Ti2PtAl (space group P4/mmm) | PBE (remark: doubtful: it includes the strain energy of another functional's geometry) | ΔHf -0.59 eV/atom
cubic ZnSe, at 1 GPa | PBE | effective mass of electrons 0.09 m0 [observed: ZnSe (F-43m) at ambient pressure: electron mass 0.13 m_e]
TlSe-type TlInTe2 (space group I4/mcm) | PBEsol | atomic volume 31.5 A^3/atom [observed: volume 32.38 Å³/atom (diffraction)]
zincblende ZnO, (001)-plane biaxial strain: -1.2% | Tersoff (force field) (remark: without LO-TO splitting) | highest Γ-point phonon frequency 727 cm^-1 [observed: ZnO (P63mc): highest zone-centre phonon 552 cm⁻¹ (the silent B1 mode, at 10 K, by inelastic neutron scattering, on a single crystal)]